Simulation summary

Compound, Theory, Remark, Calculated minimum direct energy gap [eV], lab value
rhombohedral GeSe, GW (G0W0 from PBE), "doubtful: the step to a band edge, which was taken from another method's bands, may not hold here", 0.270, "GeSe (Pnma): smallest direct gap 1.15 eV (single crystal, room-temperature absorption)"